Q: What does DD-PBE0 give for BiSbO4 in Cm?
A: The theoretical band-gap energy is 4.07 eV.

Task: estimate the r2SCAN+D3(BJ)-ATM result for rhombohedral BiAlO3 in R3c.
Answer: average volume per atom 11.0 A^3/atom

Task: estimate the PET-OMat-S (machine-learned potential) result for Ga3Al2P3Sb2 in Imm2 ((001) in-plane biaxial strain of -3%, no out-of-plane cell relaxation).
Answer: energy difference ΔE with respect to the unstrained lattice 20.31 meV atom⁻¹ and mean biaxial stress (tension positive) -4.822 GPa

Q: What does HSE06 give for Li2Nb2Se3S in P3m1 (+3% uniaxial strain along [11-20], other dimensions held)?
A: The frequency of the lowest Γ-point optical mode (negative values denote imaginary frequencies) is 44.39 cm^-1.

Q: What does BLYP give for BaSrCdBr6 in Imm2 (remark: doubtful: it relaxed to a cell whose proportions differ from the given one's by over 8%)?
A: The E_f is -1.74 eV atom⁻¹.

Task: estimate the PBEsol result for cesium scandium sulfide (CsScS2) in P-3m1.
Answer: directionally averaged long-wavelength refractive index 2.475

Q: What does HSE06 give for intermetallic BaSrPdZn in R3m (remark: doubtful)?
A: The average vF is 4.049 10⁵ m/s.

Q: What does BEEF-vdW give for ordered Zr0.5Ti0.5Zn2 in F-43m?
A: The density of electronic states g(E) within roughly 0.2 eV on either side of the Fermi level is 0.574 states/eV per atom, the spin polarisation near the Fermi level is -4.59 % and the maximum local spin moment is 1.156 μB.

Task: estimate the r2SCAN result for copper indium phosphide (Cu5InP) in P4/mmm.
Answer: density of electronic states g(E) within roughly 0.2 eV on either side of the Fermi level 0.265 states/eV per atom

Q: What does HSE06 give for Sr3MgIn2 in P4/mmm?
A: The average volume per atom is 34.9 A^3/atom.

Q: What does PET-MAD-S 1.6 (machine-learned potential) give for intermetallic Ag2Cu in P4/nmm?
A: The frequency of the lowest Γ-point optical mode (negative values denote imaginary frequencies) is 62.92 cm^-1.

Task: estimate the PBEsol result for silver lanthanum telluride (AgLaTe2) in R-3m.
Answer: average volume per atom 29.8 A^3/atom

Q: What does PBEsol give for LaRuRh in Imma?
A: The θD from the mean sound velocity is 269.6 K.

Q: What does HSE12s give for intermetallic ScIn2Al in P4/mmm (with the lattice vectors of YIn2Al)?
A: The density of electronic states g(E) within roughly 0.2 eV on either side of the Fermi level is 0.525 states/eV per atom.

In experiments on SrCuF4 (I4/mcm), the volume is 14.16 Å³/atom (diffraction).
Q: What does r2SCAN give for strontium copper fluoride (SrCuF4) in I4/mcm?
A: The average volume per atom is 14.1 A^3/atom.

Task: estimate the PBEsol result for potassium sodium thorium sulfide (K2Na2ThS4) in C2/m.
Answer: G_Hill 13.45 GPa, isotropic Young's modulus in the Voigt–Reuss–Hill (VRH) scheme 34.45 GPa, νH 0.281, polycrystalline longitudinal elastic wave velocity vl 3.806 km s⁻¹ and transverse acoustic velocity vT in polycrystalline form 2.102 km s⁻¹